MoHg7As6P7 (R3) / r2SCAN+rVV10 / maximum local magnetic moment 1.81 μ_B / saturation magnetisation μ_0M_s 0.00 T / lowest energy among non-FM spin configurations, referenced to FM -7 meV per magnetic atom
BaGa2Se4 (I422) / r2SCAN+rVV10 / enthalpy of formation -1.27 eV atom⁻¹
La2RuVO6 (lanthanum ruthenium vanadium oxide) (P21/c) / r²SCAN / maximum local magnetic moment 0.94 μ_B / saturation magnetisation μ_0M_s 0.10 T / lowest energy among non-FM spin configurations, referenced to FM 2 meV per magnetic atom
RbDySe2 (rubidium dysprosium selenide) (R-3m) / HSE06 (remark: 4f levels left out) / theoretical electronic band gap 2.70 eV
NdAgOS (P4/nmm) / r²SCAN / volume 18.2 Å³/atom
Na2WO4 (sodium tungsten oxide) (Cmcm) / r²SCAN / volume 15.0 Å³/atom; vs experiment: Na2WO4 (Fd-3m): volume = 13.59 Å³/atom (298 K, diffraction)
Mg4ZnO5 (C2/m) / r²SCAN / enthalpy of formation -2.69 eV atom⁻¹
Ba2Th3CSb3 (P63/mcm) / r²SCAN / ρ 8.17 g/cm³ / atomisation energy per atom 5.03 eV atom⁻¹ / electronic density of states at the Fermi level N(EF) 0.765 per eV per atom
intermetallic HfZn (Pm-3m) / r²SCAN / volume 17.6 Å³/atom
VS (vanadium sulfide) (P42/mcm) / r2SCAN+rVV10 / B0 90 GPa
Li2(NH3)Te (C2/m) / vdW-DF3-opt2 / ρ 2.61 g/cm³ / energy relative to competing phases 13 meV per atom
Ga2GeTe2 (P3m1), (10-18) surface / r2SCAN+rVV10 (remark: may be polar) / surface energy σ 0.60 J m-2